Computed values

With DFT (PBE), we obtain for the point defect Fe<sub>Ni</sub> in trigonal Ni<sub>2</sub>RuSi<sub>6</sub> (P-3m1) (25% Fe substitution) a density of states within about 0.4 eV of the Fermi energy of 0.394 states/eV per atom.
Calculations on the orthorhombic MoTa (100) surface (Cmmm) (film thickness 9.7 Å) with PET-OMat-S (machine-learned potential) yield a specific surface energy of 3.04 J/m^2.
With DFT (PBE), we obtain for a film, in (0001) orientation, of zinc (Zn) (thickness ≈ 7 Å, Hg substituted for the outermost Zn) an average nearest-neighbor distance ⟨d<sub>NN</sub>⟩ of 2.633 Å, a distance between the outermost atomic planes of 6.291 Å and a first-neighbor distance from a substitutional site to the film's host atoms of 3.494 Å.
Calculations on the orthorhombic Ga<sub>2</sub>InN<sub>3</sub> (100) surface (Cmc2<sub>1</sub>) (film thickness 5.0 Å) with TPSS (remark: doubtful: it includes the strain energy of another functional's geometry) yield a specific surface energy of 1.69 J/m^2.
With DFT (PBEsol), we obtain for the rhombohedral HfO<sub>3</sub>Pd (11-20) surface (R-3) (film thickness 8.2 Å) (remark: doubtful: the cells may differ in a second way, such as a distortion that only some of them made, so their differences needn't come from the stated change) a conduction band minimum below the vacuum level of 5.39 eV.
Calculations on the (110) facet of cubic cobalt (Co) (Fm-3m) (film thickness 6.2 Å) with DFT (PBE) yield an average nearest-neighbor distance ⟨d<sub>NN</sub>⟩ of 2.384 Å, a slab thickness between the outermost nuclei of 4.731 Å and a minimum nearest-neighbour distance of 2.366 Å.
Calculations on monoclinic AsNb<sub>6</sub>P<sub>5</sub> (C2) with SevenNet-0+D3(BJ) (machine-learned potential) yield a K<sub>0</sub> of 189 GPa.
With DFT (PBEsol), we obtain for hexagonal AgCuLa<sub>2</sub>Si<sub>2</sub> (P-6m2) a cell volume per atom of 21.8 A^3/atom.
Calculations on the point defect Cd<sub>Ga</sub> in monoclinic Al<sub>2</sub>GaN<sub>4</sub>Sc (Pm) (sublattice concentration 1/4) with DFT-LDA (remark: doubtful: it includes the strain energy of another functional's geometry) yield an energy of substitution of 4.07 eV.
With DFT (PBEsol), we obtain for rock-salt silver(I) bromide a cell volume per atom of 22.8 A^3/atom. Measurements on it find a volume of 24.07 Å³/atom (diffraction).
Calculations on orthorhombic Ca<sub>3</sub>F<sub>6</sub>MgO (Pmn2<sub>1</sub>) with DFT-LDA yield a heat of formation of -3.83 eV/atom.
With DFT (PBEsol), we obtain for the point defect V<sub>Pd</sub><sup>×</sup> in hcp palladium (P6<sub>3</sub>/mmc) (periodic cell with 36 atoms) (remark: doubtful) a density of states within about 0.4 eV of the Fermi energy of 1.681 states/eV per atom.
Calculations on an ultrathin sheet of monoclinic SSb<sub>4</sub>SeTe<sub>4</sub> (Pm) (number of layers: 2) with r2SCAN+D4 (remark: doubtful) yield a conduction band minimum below the vacuum level of 5.06 eV.
Calculations on CdCl2-type CoCl2 (R-3m) with r2SCAN+rVV10 yield an a of 3.518 Å, a lattice constant c of 17.09 Å, a density ρ of 3.530 g/cc, an average nearest-neighbor distance ⟨d<sub>NN</sub>⟩ of 2.426 Å and an avg. interlayer spacing of 5.697 Å. Experimentally, it has a = 3.544 Å (CdCl2 type) and a density of 3.36 g/cm³ (hexagonal, 298 K).
Calculations on orthorhombic BiFeO<sub>6</sub>PbZr (Imm2) with BLYP yield a net magnetization of 0.50 Bohr magnetons per atom.
Calculations on the point defect V<sub>Ge</sub><sup>×</sup> (site 1 of 2) in trigonal CGeSi<sub>2</sub> (P3m1) (periodic cell with 32 atoms) with DFT (PBE) yield a density of states within about 0.4 eV of the Fermi energy of 0.151 states/eV per atom.
With PBE+D3(BJ), we obtain for the (010) surface of Ga3PAsSb (Cm) (6.2 Å film) an ionization energy of 4.99 eV.
Calculations on orthorhombic AgCuMg<sub>2</sub>Ni<sub>2</sub>Y<sub>4</sub> (Amm2) with r2SCAN meta-GGA (remark: doubtful: it includes the strain energy of another functional's geometry) yield a formation energy referenced to the Cmmm phases of MgY<sub>2</sub>NiAg and MgY<sub>2</sub>NiCu of 3.011 meV/atom.
With PW91, we obtain for an ultrathin sheet of Br<sub>4</sub>MoP<sub>4</sub>W<sub>3</sub> a computed band gap E<sub>g</sub> of 0.32 eV.
With r2SCAN meta-GGA, we obtain for the point defect V<sub>Al</sub><sup>×</sup> (10-fold site) in monoclinic Al<sub>8</sub>Fe<sub>4</sub>Th (C2/m) (periodic cell with 26 atoms) a density of states within about 0.4 eV of the Fermi energy of 0.530 states/eV per atom, a spin polarisation near the Fermi level of -37.35 %, a total magnetic moment per cell of 15.72 μB and a maximum local spin moment of 2.361 μB.
Calculations on the (010) surface of W2MoSi6 (Fmmm) (11.8 Å film) with DFT (PBE) yield a specific surface energy of 2.44 J/m^2.
With r2SCAN+D3(BJ), we obtain for HfTiSe2Te2 (P3m1) an a of 3.757 Å and a lattice constant c of 12.87 Å.
With DFT (PBE), we obtain for the (001) facet of tetragonal potassium tetrafluoropalladate(II) (K<sub>2</sub>PdF<sub>4</sub>) (I4/mmm) (film thickness 19.2 Å) a computed band gap E<sub>g</sub> of 0.00 eV.
Calculations on orthorhombic CoNiSi<sub>2</sub> (Pmm2) with DFT (PBE) yield a cell volume per atom of 11.5 A^3/atom.